At the vdW-DF-cx level, MgCr2O4 in Cmcm shows a shear modulus (isotropic average) of 102 GPa, an isotropic Young's modulus of 261 GPa, an isotropic Poisson's ratio of 0.277, an elastic constant C11 of 348 GPa, an elastic constant C12 of 118 GPa and an elastic constant C13 of 75.0 GPa.
When IrSi3 (P63mc) is measured, the volume is 13.57 Å³/atom (diffraction). According to revPBE+D3, hexagonal IrSi₃ (iridium silicide) in P6₃mc has a volume per atom of 14.7 Å³/atom.
In experiments on ZrSiS (P4/nmm), the bulk modulus is 141 GPa (tetragonal PbFCl-type, high-pressure synchrotron XRD). At the PBE level, tetragonal ZrSiS in P4/nmm shows a B0 of 126 GPa.
In experiments on Na2Mg(CO3)2 (R-3), the volume is 10.54 Å³/atom (diffraction). At the HSEsol level, Na2Mg(CO3)2 in R-3 shows a volume per atom of 10.2 Å³/atom.
In experiments on Ni3TeO6 (R3), the optical gap is 2.6 eV (roughly, the onset of strong interband transitions, at 4.2 and 300 K, from optical transmittance, on a single crystal). At the r2SCAN+D4 level, rhombohedral Ni₃TeO₆ in R3 shows a computed energy band gap of 1.74 eV.
According to LC-ωPBE, triclinic Hg₇InS₆Cl₅ in P-1 (at the r2SCAN+rVV10 geometry) has a computed direct band gap of 7.49 eV.
Measurements on Ga2O3 (C2/m) find a band gap of 4.9 eV (bulk). At the r2SCANh level, monoclinic Ga₂O₃ shows a computed energy band gap of 4.03 eV.
In experiments on Cd2GeO4 (Pnma), the optical gap is 3.15 eV (taken as an indirect transition, at an unstated temperature, from photoelectrolysis spectra). At the HSE06 level, olivine-type Cd₂GeO₄ in Pnma (r2SCAN-optimized structure) shows a computed energy band gap of 2.81 eV.
When CuAs2O4 (P42/mbc) is measured, the net moment is 0.15 μB/atom (at 1.85 K, by SQUID magnetometry, on randomly oriented crystals). At the vdW-DF-cx level, CuAs2O4 in P42/mbc shows a magnetization M of 0.14 μB/atom.
In experiments on Ba(N3)2 (P21/m), the formation enthalpy is -22.3 kJ/mol, or -0.033 eV/atom (monoclinic, 298 K). According to LDA, monoclinic Ba(N₃)₂ in P2₁/m has a formation enthalpy of -0.47 eV atom⁻¹.
According to vdW-DF-cx, kalininite (ZnCr₂S₄) has a shear modulus (isotropic average) of 38.7 GPa, an isotropic Young's modulus of 102 GPa, an isotropic Poisson's ratio of 0.319, an elastic constant C11 of 137 GPa, an elastic constant C12 of 72.9 GPa and an elastic constant C13 of 72.9 GPa.
Measurements on LaCuO2 (R-3m) find a = 3.833, c = 17.092 Å (delafossite). According to B3LYP, delafossite LaCuO₂ in R-3m has a unit-cell parameter a of 3.877 Å and a unit cell dimension c of 17.194 Å.
According to r2SCAN, La3Si2 in P4/mbm has a volume per atom of 28.3 Å³/atom.
At the rVV10 level, orthorhombic BaMgF₄ (barium magnesium fluoride) in Cmc2₁ shows an elastic constant C33 of 97.1 GPa, an elastic constant C44 of 23.5 GPa and an elastic constant C66 of 31.1 GPa.
In the lab, LaScO3 (Pnma) shows a volume of 13.31 Å³/atom (diffraction). At the AM05 level, orthorhombic perovskite LaScO₃ shows a volume per atom of 13.1 Å³/atom.
At the r2SCAN level, orthorhombic Pd(IO₃)₂ in Pbca shows a formation enthalpy of -0.33 eV atom⁻¹.
Experiment gives Ni3Si (Pm-3m) a formation enthalpy of -35.5 kcal/mol (298 K). According to optB86b-vdW, β1-Ni₃Si has a formation enthalpy of -0.46 eV atom⁻¹.
Experiment gives SrC2 (I4/mmm) a formation enthalpy of -18 kcal/mol, or -0.26 eV/atom (298 K). At the r2SCAN+rVV10 level, tetragonal SrC₂ shows a formation enthalpy of -0.14 eV atom⁻¹.
As measured, LiNbO3 (R3c) has a bulk modulus of 112 GPa. At the LDA level, ferroelectric LiNbO₃ shows a B0 of 127 GPa.
According to BLYP, baghdadite (Ca₃ZrSi₂O₉) has a formation enthalpy of -3.27 eV atom⁻¹.
At the r2SCAN+U level, inverse spinel MgFe₂O₄ in Imma (remark: with HSE06's ε∞) shows a highest zone-center phonon frequency with LO-TO splitting of 733 1/cm.
According to PBE+U, triclinic Ag₆Mo₁₀O₃₃ (silver molybdenum oxide) in P-1 (remark: it relaxed far from the starting structure) has a unit-cell parameter a of 7.578 Å, a length of lattice vector b of 9.037 Å, a unit cell dimension c of 11.741 Å, an α of 73.76 deg, a unit cell parameter beta of 75.71 deg and a γ of 72.41 deg.
As measured, RbBH4 (Fm-3m) has a formation enthalpy of -56.6 kcal/mol (298 K). According to HSE06, cubic RbBH4 in F-43m has a formation enthalpy of -0.42 eV atom⁻¹.
Measurements on HfO2 (P21/c) find a smallest direct gap of 5.61 eV (monoclinic, powder, 300 K, diffuse reflectance). According to QSGW with the vertex, m-HfO₂ (r2SCAN-optimized structure) has a computed direct band gap of 7.01 eV.